PdPtSi2S6 (space group Cm, #8) / r²SCAN+rVV10 / strong optical absorption onset E_onset at 10 μm⁻¹ 2.425 eV / reflectivity R(λ = 589 nm) 28.35 % / refractive index at 589 nm 3.257 / extinction coefficient at 589 nm 0.248 / refractive index at 193 nm 2.533 / extinction coefficient at 193 nm 1.720
SnSi8C(11-20) slab (space group R3m, #160), 5.6 Å film / DFT-LDA (remark: doubtful: it includes the strain energy of another functional's geometry) / E_surf 0.98 J m⁻²
InGa6P7 (space group P1, #1), Ge incorporated on the Ga sublattice (Ge_Ga) (site 2 of 3), 1 in 12 / DFT (PBEsol) (remark: doubtful) / energy of substitution 1.56 eV
Na2MnSnBr6 (space group R3, #146), neutral Br antisite on the Sn site (Br_Sn), 40-atom cell, from the pure elements / MS1 (remark: doubtful: it includes the strain energy of another functional's geometry) / formation energy 3.09 eV
Li9BiSb2(001) slab (space group Immm, #71), 20.8 Å film / WC / ionization energy 3.68 eV
GaAl3N2P2 (space group P3m1), (11-20) surface, 3.5 Å film / r²SCAN+rVV10 / calculated band gap E_g 3.03 eV
HfZr2CN2(110) slab (space group I4/mmm, #139), 6.9 Å film / r2SCAN meta-GGA / average nearest-neighbour interatomic distance 2.238 Å / vertical distance between the film's topmost and bottommost nuclei 4.664 Å / shortest nearest-neighbor distance 2.175 Å
Sr4Ca2SnGeTe8 (space group C2/m, #12) / vdW-DF (remark: doubtful) / electron effective mass 0.26 m0
SnTe (space group Pnma, #62) / DFT-LDA / calculated band gap E_g 0.00 eV; vs experimental value: SnTe (Fm-3m): band gap 0.2 eV
La3Ga2Ge4, (001)-oriented film, about 8 Å thick (on the ordered crystal's own axes), with Sn for the outermost Ga / optB88-vdW / workfunction 3.91 eV
Ba2Cd2Sb3 (space group C2/m, #12), neutral Cd vacancy (V_Cd) (site 2 of 2), 28-atom cell, from the pure elements / DFT (PBEsol) (remark: doubtful: it relaxed to a cell whose proportions differ from the given one's by over 8%) / formation energy 1.53 eV
Na2PdS2 (space group Cmc2_1, #36), Pb incorporated on the Na sublattice (Pb_Na) (7-fold site), 1 in 12 / r²SCAN+SOC / energy of substitution 2.31 eV
Ti2CrCN2(010) slab (space group Immm, #71), 8.3 Å film / r2SCAN meta-GGA / E_surf 1.55 J m⁻²
PtAl4Ge (space group P4/mmm, #123) / PET-MAD-S 1.6 (machine-learned potential) / lowest optical-branch frequency at the BZ center (negative for an imaginary mode) 125.8 cm-1
In3AsSb2 (space group P1), neutral As vacancy, 36-atom cell / DFT (PBEsol) (remark: doubtful: a label or description may not fit the structure that was computed) / mean radial shift ⟨Δr⟩ of the defect's first neighbours (negative if inward) -0.307 Å
HfTi3Ir2Al16 (space group I4mm, #107) / r²SCAN+D3(BJ)-ATM / V/N 16.0 Å³/atom
ZrNb2C3 (space group Immm), (010) surface, 4.5 Å film / optB88-vdW / workfunction 3.52 eV
Fe2SSe (space group P4mm), neutral Se vacancy, 32-atom cell, from the pure elements / r²SCAN+rVV10 (remark: doubtful: it includes the strain energy of another functional's geometry) / formation energy 2.58 eV
Cu2ZnGeTe4 (space group I-42m), Re substituting for Zn, 1 in 4 / r2SCAN meta-GGA / a 6.037 Å / unit cell dimension c 12.01 Å / avg. dopant–NN distance (4 neighbors) 2.544 Å / ΔV_atom/V_atom 0.547 %
IrNiCu2(110) slab (space group P4mm, #99), 5.5 Å film / MGGAC / workfunction 4.92 eV
Ag8Sn3 (space group C2/m) / TASK / N(E) within ~0.4 eV of E_F 0.275 states/eV per atom
Ti2SiN (space group P6_3/mmc, #194), Sn incorporated on the Si sublattice (Sn_Si), 1 in 8 / r²SCAN+SOC / N(E) within ~0.4 eV of E_F 0.442 states/eV per atom
IrAlO4(100) slab (space group Cmmm, #65), 12.4 Å film / DFT-LDA (remark: doubtful: it includes the strain energy of another functional's geometry) / E_surf 2.73 J m⁻²
LaPd2SbP (space group Cmme, #67), Cu incorporated on the Pd sublattice (Cu_Pd) (5-fold site), 1 in 12 / r2SCAN meta-GGA / energy of substitution 0.92 eV
SrRuP (space group P4/nmm, #129) / SevenNet-0 (machine-learned potential) / lowest optical-branch frequency at the BZ center (negative for an imaginary mode) 54.24 cm-1
Sn4S3Se4Te (space group R3m, #160), neutral S vacancy (V_S), 24-atom cell, from the pure elements / r²SCAN+SOC (remark: doubtful: it includes the strain energy of another functional's geometry) / formation energy 1.56 eV
Cu3Au-type PtCu3, Mo incorporated on the Cu sublattice (Mo_Cu), 1 in 24 / MS-PBEl (remark: doubtful: it includes the strain energy of another functional's geometry) / energy of substitution 0.49 eV
Li2Ba2SbBi(11-20) slab (space group P-6m2, #187), 12.3 Å film / r2SCAN meta-GGA / EA 2.54 eV
GeS(11-20) slab (space group R3m, #160), 9.4 Å film / PBEsol+SOC / EA 4.05 eV; vs experimental value: GeS (Pnma): electron affinity 4.11 eV (photoemission ionisation energy minus band gap)
Ca2Pd3 (space group Cmce), (110) surface, 4.7 Å film / DFT (PBEsol) / N(E) within ~0.2 eV of E_F 0.347 states/eV per atom
Ba4SnGeP4 (space group P21) / r²SCAN0 / calculated band gap E_g 1.55 eV
Sn2Pt3S3Se7 (space group P3m1, #156) / rVV10 / a 3.805 Å / unit cell dimension c 27.27 Å